DFT results

With PBEsol, we obtain for ordered W₁.₅Mo₁.₅Al (Pmm2) a calculated band gap of 0.00 eV. Calculations on In₃P₂As (C2/m) with PBEsol yield a lowest optical phonon at the zone centre (negative if imaginary) of 39.29 cm⁻¹, a mean lattice thermal conductivity at 300 K of 14.42 W/(m K) and a mean lattice thermal conductivity at 300 K with a single isotope of each element of 14.44 W/(m K). With PBEsol, we obtain for Cu3Si (Pm-3m) a density of states within about 0.2 eV of the Fermi level of 0.288 states/eV per atom, a mean Fermi velocity of 9.669 10⁵ m/s, a Drude plasma energy (mean over directions) of 8.102 eV and a resistivity times mean free path, ρλ (mean over directions) of 7.708 10⁻¹⁶ Ω m². Calculations on Ba2HoSbO6 (Fm-3m) (-3% biaxial strain in the (001) plane) with r²SCAN (remark: not the ground state) yield a volume of 14.4 Å³/atom. With PBEsol, we obtain for Ni6Ga4AlTl (I4/mmm) an energy of formation of -0.31 eV/atom. Calculations on CdIn2SiAs2P2 (Fmm2) with PET-OMAD-S (machine-learned potential) yield a shear modulus (Hill average) of 30.53 GPa, a Young's modulus (Hill average) of 79.17 GPa, a highest zone-centre vibration of the computed cell of 439.8 cm⁻¹, an energy of mixing from CdIn2SiAs4 and CdIn2SiP4 in the I-42m structure of 5.287 meV/atom, a Poisson's ratio (Hill average) of 0.297 and a longitudinal speed of sound in a polycrystal of 4.626 km/s. Calculations on Ti₃GaC (Pm3̄m) with r²SCAN yield a lattice constant a of 4.146 Å, a density of 5.250 g/cm³, a mean distance to the nearest neighbour of 2.245 Å and a mean distance from C to its 6 nearest neighbours of 2.073 Å. Calculations on HfPd2 (P6/mmm) with HSE06 yield an energy of formation of -0.61 eV/atom. Calculations on SiCl4 (I-42m) (on the lattice of SiBr4) with r2SCAN+D3(BJ) yield a calculated smallest direct gap of 6.554 eV. Calculations on TiLiB (Cmcm) with PBEsol yield a density of states within about 0.2 eV of the Fermi level of 0.658 states/eV per atom, a shear modulus (Hill average) of 36.36 GPa, a Young's modulus (Hill average) of 88.06 GPa, a Poisson's ratio (Hill average) of 0.211, a longitudinal speed of sound in a polycrystal of 5.934 km/s and a transverse speed of sound in a polycrystal of 3.592 km/s. With PBEsol, we obtain for KHBr₂ (R3̄m) (-2.4% uniaxial strain along [1-100]) a lowest optical phonon at the zone centre (negative if imaginary) of 53.12 cm⁻¹. Calculations on Y₂Au₂In (Cmmm) with r²SCAN yield an energy of formation of -0.87 eV/atom. With HSE06, we obtain for fluorite-type CoSi2 (Fm-3m) a density of states within about 0.2 eV of the Fermi level of 0.257 states/eV per atom and a mean Fermi velocity of 9.863 10⁵ m/s. Calculations on Hf₂CoN (Cmcm) (-0.8% uniaxial strain along [010]) with r²SCAN yield a longest distance from Co to its first shell of neighbours of 2.829 Å and a mean transverse strain of 0.249 %. Calculations on Sc₂CuPdAl₂ (C2/m) with SevenNet-0 (machine-learned potential) yield a bulk modulus of 105 GPa. With rVV10, we obtain for La2TeSeCl2 (Pmm2) (remark: doubtful: the cell and its end members may not have kept one structure) an energy of mixing from LaSeCl and LaTeCl in the Pmmn structure of 35.05 meV/atom. Calculations on Ti2MoNi (P4/mmm) with HSE03+SOC yield a density of states within about 0.2 eV of the Fermi level of 0.697 states/eV per atom. Calculations on WFe4 (I4/mmm) with TM yield a net moment of 1.71 μB/atom. With PBEsol, we obtain for Y₃InAg₂ (P3̄m1) an energy of formation of -0.42 eV/atom. Calculations on Sr₄BiMoH₄ (Cmmm) with HSE06 yield an energy of formation of -0.28 eV/atom. Calculations on ordered Ga₀.₇₅Al₀.₂₅P₀.₂₅As₀.₇₅ (R3m) (at 6 GPa) with MACE-MPA-0 (machine-learned potential) (remark: without LO-TO splitting) yield a top optical phonon of 372 cm-1. With PBEsol, we obtain for Ge3Si3C2 (Pmm2) (at 4.5 GPa) a lowest optical phonon at the zone centre (negative if imaginary) of 74.64 cm⁻¹. Calculations on ordered Mg₀.₅Cd₀.₅SiSb₀.₅P₁.₅ (P1) with HISS+SOC (remark: doubtful: it includes the strain energy of another functional's geometry) yield an energy of mixing from MgCdSi2P4 and MgCdSi2Sb4 in the I-4 structure of 37.31 meV/atom. Calculations on Zr₂RhHg (P4/mmm) with HSE06 (remark: doubtful: it relaxed to a cell whose proportions differ from the given one's by over 8%) yield a calculated band gap of 0.00 eV. Calculations on cubic magnesium germanide with PET-OMAD-S (machine-learned potential) yield a longitudinal speed of sound in a polycrystal of 5.526 km/s, a transverse speed of sound in a polycrystal of 3.357 km/s and an elastic Debye temperature of 397.6 K. In the lab, Mg2Ge (Fm-3m) shows a Debye temperature of 488 K (calorimetric, specific heat). With r²SCAN, we obtain for PtNi (R3̄m) (+1% biaxial strain in the (11-20) plane, other dimensions held) a density of states within about 0.2 eV of the Fermi level of 0.602 states/eV per atom, a mean Fermi velocity of 5.516 10⁵ m/s, a spin polarisation near the Fermi level of -39.63 %, a largest spin moment on one atom of 1.005 μB, an energy relative to the unstrained cell of 4.173 meV/atom and a mean in-plane stress, positive in tension of 4.829 GPa. In the lab, unstrained Ni0.5Pt0.5 (alloy, Fm-3m) shows an ordered moment of 0.28 μB (for Ni, magnetic diffuse neutron scattering). Calculations on CaY₂AlO (P4/mmm) with HSE12s yield an elastic constant C33 of 137.0 GPa, an elastic constant C44 of 62.79 GPa, a Poisson's ratio (Hill average) of 0.203, a longitudinal speed of sound in a polycrystal of 6.179 km/s, a transverse speed of sound in a polycrystal of 3.770 km/s and an elastic Debye temperature of 447.8 K. Calculations on Sc₃RuGa₃Ge₂ (P6̄2m) with HSE06 yield a volume of 17.4 Å³/atom. Calculations on ordered In₀.₅GaAl₀.₅NAs (Pm) with HSE06 yield an energy of formation of -0.20 eV/atom. With MS1, we obtain for ordered CaSn₀.₅Ge₀.₅Se₂ (P2/m) an energy of formation of -1.12 eV/atom. Calculations on CaAg2Ge (R-3m) with LDA yield a volume of 19.9 Å³/atom. Calculations on Ba2LaPdO6 (Fm-3m) with PBEsol (remark: without LO-TO splitting) yield a top optical phonon of 700 cm-1.